Q: What does MEAM (force field) give for Pd3Mo (No. 166)?
A: The V/N is 14.9 Å³/atom.

Task: estimate the PET-OMat-S (machine-learned potential) result for Ag2CoNb4 (No. 65).
Answer: V/N 16.9 Å³/atom

Task: estimate the PET-OMAD-S (machine-learned potential) result for MgZn3W4N8 (C2/m).
Answer: V/N 9.8 Å³/atom

Q: What does DFT-PBEsol give for AgBr3 (No. 166)?
A: The V/N is 30.1 Å³/atom.

Task: estimate the MACE-MPA-0 (machine-learned potential) result for Ta3WC3 (R3m).
Answer: V/N 12.0 Å³/atom

Task: estimate the rVV10 result for WNb3Se8 (No. 8).
Answer: V/N 22.4 Å³/atom

Q: What does DFT-r2SCAN give for Sb2Ge2O7 (No. 12)?
A: The V/N is 13.3 Å³/atom.

Task: estimate the PET-OMat-S (machine-learned potential) result for ZnMg5Cd2Te8 (No. 38).
Answer: V/N 34.3 Å³/atom

Q: What does optB88-vdW give for Cd6NiPtAu4 (I4/mmm)?
A: The V/N is 18.4 Å³/atom.

Q: What does MEAM (force field) give for Pt4Co (No. 87)?
A: The V/N is 14.5 Å³/atom.

Q: What does LC-ωPBE give for CsFrTeCl6 (No. 216)?
A: The V/N is 33.9 Å³/atom.

Q: What does PET-MAD-S 1.6 (machine-learned potential) give for CdZn4Se4Te (R3m)?
A: The V/N is 24.9 Å³/atom.

Q: What does MACE-MPA-0 (machine-learned potential) give for CuAcOS (No. 129)?
A: The V/N is 18.7 Å³/atom.

Q: What does DFT-PBEsol give for MgYRh4Sb2 (R-3m)?
A: The V/N is 17.0 Å³/atom.

Q: What does r²SCAN+rVV10 give for Ni2YLa2B2N3 (No. 139)?
A: The V/N is 13.3 Å³/atom.

Q: What does DFT-PBEsol give for PdPt2Pb7 (Fmm2)?
A: The V/N is 24.7 Å³/atom.

Q: What does r²SCAN+rVV10 give for V3Ag2S6Se (No. 189)?
A: The V/N is 17.0 Å³/atom.

Task: estimate the MACE-MPA-0 (machine-learned potential) result for FeMn3ScLuC4 (No. 5).
Answer: V/N 10.8 Å³/atom

Q: What does DFT-r2SCAN give for Ag2Zn8Ga (C2/m)?
A: The V/N is 15.2 Å³/atom.

Experiment gives SrLiAs (Pnma) a volume of 23.13 Å³/atom (295 K, diffraction).
Task: estimate the MACE-MPA-0 (machine-learned potential) result for SrLiAs (No. 62).
Answer: V/N 23.3 Å³/atom

Q: What does DFT-r2SCAN give for GaAl4Zn2Ba (No. 71)?
A: The V/N is 20.0 Å³/atom.

Task: estimate the MACE-MPA-0 (machine-learned potential) result for In3Au3Sb (No. 148).
Answer: V/N 25.5 Å³/atom

Task: estimate the MACE-MPA-0 (machine-learned potential) result for NbW8 (I4/mmm).
Answer: V/N 16.2 Å³/atom

Q: What does DFT-HSE06 give for Al5V4 (No. 139)?
A: The V/N is 14.1 Å³/atom.

Q: What does DFT-r2SCAN give for CaY2Au2AgIn3 (Imm2)?
A: The V/N is 23.0 Å³/atom.

Q: What does DFT-HSE06 give for Pb4Mg4TeS3Se4 (No. 1)?
A: The V/N is 24.5 Å³/atom.

Task: estimate the MACE-MPA-0 (machine-learned potential) result for AlIrU (No. 189).
Answer: V/N 18.6 Å³/atom

Q: What does DFT-r2SCAN give for BeCdSe2 (Pmc21)?
A: The V/N is 22.4 Å³/atom.

Q: What does MACE-MPA-0 (machine-learned potential) give for PbZr2Sr3O9 (No. 164)?
A: The V/N is 15.1 Å³/atom.

Q: What does DFT-HSE06 give for Nb3TaLi3CsS12 (No. 148)?
A: The V/N is 19.7 Å³/atom.

Q: What does DFT-r2SCAN give for Ga3In3As2Sb4 (No. 21)?
A: The V/N is 23.9 Å³/atom.

Task: estimate the DFT-PBEsol result for ZnAu2MgBa (No. 5).
Answer: V/N 23.3 Å³/atom